{"formula": "trigonal Ge₃SeTe₂", "sg": "P3m1", "xc": "PBEsol", "calculated energy band gap [eV]": 0.46}
{"formula": "BaAuZn2Ga", "sg": "I4mm", "xc": "PBEsol", "formation enthalpy [eV per atom]": -0.41}
{"formula": "cubic NaAu₃ZrSe₄", "sg": "P4̄3m", "xc": "WC", "V/N [Å3/atom]": 26.9}
{"formula": "tetragonal BaAuGe₃", "sg": "I4mm", "xc": "LDA", "V/N [Å3/atom]": 21.6}
{"formula": "Al5P3BiSb", "sg": "R3m", "case": "+3.6% shear strain between [1-100] and [0001]", "xc": "PBEsol", "frequency of the lowest Γ-point optical mode (negative values denote imaginary frequencies) [cm⁻¹]": 29.36}
{"formula": "orthorhombic Zr₄AsP", "sg": "Imma", "xc": "r²SCAN+SOC", "V/N [Å3/atom]": 19.2}
{"formula": "trigonal CaMg₂P₂O₈", "sg": "P3̄", "xc": "PBEsol", "formation enthalpy [eV per atom]": -2.76}
{"formula": "InAl3N3As", "sg": "R3m", "case": "+1.5% biaxial strain in the (0001) plane", "xc": "PBEsol", "DOS near EF (about ±0.2 eV) [states/eV per atom]": 0.147, "mean in-plane stress σ∥ (positive = tensile) [GPa]": 2.556}
{"formula": "Sc3GeO", "sg": "Pm-3m", "xc": "SCAN", "DOS near EF (about ±0.2 eV) [states/eV per atom]": 0.896}
{"formula": "HgCd3Se4", "sg": "P-43m", "case": "on the lattice of HgZn3Se4", "xc": "HSE06", "calculated energy band gap [eV]": 1.38}
{"formula": "monoclinic KAlSeS", "sg": "C2", "xc": "HSE06", "calculated energy band gap [eV]": 3.94}
{"formula": "orthorhombic NbWB₂", "sg": "Pmc2₁", "xc": "r2SCAN", "lattice parameter a [Å]": 3.132, "b [Å]": 4.602, "cell parameter along the c axis [Å]": 6.020, "mass density [g cm⁻³]": 11.42, "mean NN distance [Å]": 2.109}
{"formula": "rhombohedral TlInBr₃", "sg": "R3", "xc": "PET-OMAD-S (machine-learned potential)", "V/N [Å3/atom]": 35.3}
{"formula": "hexagonal Cd₂PbS₃", "sg": "P6₃mc", "xc": "SCAN+rVV10", "remark": "doubtful: it includes the strain energy of another functional's geometry", "formation enthalpy [eV per atom]": -0.62}
{"formula": "orthorhombic strontium metasilicate (SrSiO₃)", "sg": "P2₁2₁2₁", "xc": "PBEsol", "calculated energy band gap [eV]": 4.73}
{"formula": "monoclinic Pb₄SSe₂Te", "sg": "P2/m", "case": "+0.8% (001) biaxial strain", "xc": "PET-OMat-S (machine-learned potential)", "remark": "without LO-TO splitting", "highest optical phonon frequency at Γ [cm⁻¹]": 154}
{"formula": "rhombohedral NaMg₂Cd₂P₃", "sg": "R3̄m", "xc": "PBEsol", "Debye temperature derived from elastic moduli [K]": 320.4}
{"formula": "cubic dizirconium carbide", "sg": "Fd3̄m", "xc": "HSE06", "calculated energy band gap [eV]": 0.00}
{"formula": "B2 ScPt", "sg": "Pm-3m", "xc": "r2SCAN", "DOS near EF (about ±0.2 eV) [states/eV per atom]": 0.556, "mean Fermi velocity ⟨vF⟩ [10⁵ m/s]": 7.669}
{"formula": "VZn2Al", "sg": "P4/mmm", "case": "on the lattice of NbZn2Al", "xc": "HSE06", "calculated energy band gap [eV]": 0.00}
{"formula": "RuO2", "sg": "P42/mnm", "measured": "volume = 10.45 Å³/atom (diffraction)", "xc": "HSE06", "V/N [Å3/atom]": 10.2}
{"formula": "orthorhombic WV₂TaC₄", "sg": "Pmm2", "xc": "PBEsol", "Debye temperature derived from elastic moduli [K]": 696.4}
{"formula": "tetragonal CeSnO₄", "sg": "P4/mmm", "xc": "HISS", "calculated min. direct gap [eV]": 3.403}
{"formula": "open-framework elemental silicon (Si24)", "sg": "Cmcm", "measured": "Si (Fd-3m): volume = 20.02 Å³/atom (298 K, diffraction)", "xc": "PBEsol", "V/N [Å3/atom]": 21.6}